Computed values

r2SCAN+rVV10 run on Ga2 Se1 Te2 (space group Cc) finished: formation energy = -0.5 eV per atom
r2SCAN+rVV10 run on Dy1 Fr1 Se2 (space group R-3m) finished: formation energy = -2.0 eV per atom
r2SCAN+rVV10 run on Ba(O2)2 (barium superoxide) (space group Immm) finished: formation energy = -1.2 eV per atom
DFT (r2SCAN) run on Al2 C3 Ta4 (space group P-3m1) finished: formation energy = -0.6 eV per atom
DFT (r2SCAN) run on As1 Cr1 Nb10 Te15 V1 (space group Pm) finished: formation energy = -0.5 eV per atom
DFT (r2SCAN) run on B3 Mg1 N1 (space group Immm) finished: formation energy = -0.4 eV per atom
HSEsol run on Ag2 Ge1 S3 (space group Cc) finished: formation energy = -0.3 eV per atom [measured: Ag2 Ge1 S3 (Cmc21): formation enthalpy -198 kJ/mol, or -0.342 eV/atom (298 K, EMF)]
DFT (r2SCAN) run on Ac1 Al1 Ni1 (space group P4/nmm) finished: formation energy = -0.4 eV per atom
DFT (r2SCAN) run on antiperovskite Ca3BiN (space group Pm-3m) finished: formation energy = -1.2 eV per atom
r2SCAN+rVV10 run on Cd1 Ge2 Li4 Se5 Te2 (space group Cc) finished: formation energy = -0.8 eV per atom
r2SCAN+rVV10 run on Al1 Ga1 S3 (space group Pnma) finished: formation energy = -1.0 eV per atom
DFT (r2SCAN) run on Cd1 Ge1 Pb1 S4 (space group I-4) finished: formation energy = -0.6 eV per atom
DFT (r2SCAN) run on Ni3Nb7O20 (space group Cm) finished: formation energy = -2.6 eV per atom
hybrid DFT (HSE06) run on lithiated spinel lithium manganese(III) oxide finished: formation energy = -2.0 eV per atom [measured: formation enthalpy -836.3 kJ/mol]
r2SCAN+rVV10 run on Th3Sc3Zr4Pt7Au3Pb7Sn3 (space group R3m) finished: formation energy = -0.9 eV per atom
HSE06+D3 run on Al1 Lu1 S2 Te1 (space group R-3m) finished: formation energy = -1.5 eV per atom
DFT (r2SCAN) run on N3 Zn1 Zr4 (space group P6_3/mmc) finished: formation energy = -1.5 eV per atom
DFT (r2SCAN) run on SiC (silicon carbide) (space group P-3m1) finished: formation energy = -0.1 eV per atom [measured: SiC (phase not stated): formation enthalpy -65.3 kJ/mol (298 K, marked uncertain)]
r2SCAN+rVV10 run on Pd2 Sb1 Te2 (space group P6_3/mmc) finished: formation energy = -0.4 eV per atom
r2SCAN+D4 run on ordered GeSe0.75S0.25 (space group Pm) finished: formation energy = -0.2 eV per atom
DFT (r2SCAN) run on Pt2As (space group P-62m) finished: formation energy = -0.1 eV per atom
DFT (r2SCAN) run on Ag1 As1 Ba2 Hf1 O3 (space group P4/nmm) finished: formation energy = -2.5 eV per atom
r2SCAN+U run on F4 Mn1 Zn1 (space group P2_1/c) finished: formation energy = -2.7 eV per atom
DFT (r2SCAN) run on Pt1 Ta1 W2 (space group P4/nmm) finished: formation energy = -0.3 eV per atom
r2SCAN0 run on ordered Sr2Mg0.5Zn0.5Pt3F18 (space group P1) finished: formation energy = -2.5 eV per atom
r2SCAN+rVV10 run on BaIn2P2 (space group P63/mmc) finished: formation energy = -0.8 eV per atom
DFT (r2SCAN) run on Cd2CoTeO6 (space group P21/c) finished: formation energy = -1.3 eV per atom
DFT (r2SCAN) run on B2 Fe5 Ga2 (space group Cmce) finished: formation energy = -0.1 eV per atom
HSEsol run on Al16 Pb7 Pd1 S16 Se16 (space group C2) finished: formation energy = -1.0 eV per atom
r2SCAN+rVV10 run on Br4 Ni1 Zn1 (space group Cmcm) finished: formation energy = -0.8 eV per atom
DFT (r2SCAN) run on Rh1 Sc1 Te1 (space group P6_3mc) finished: formation energy = -0.9 eV per atom
DFT (r2SCAN) run on Ga3 S11 Te1 Y15 (space group P1) finished: formation energy = -1.9 eV per atom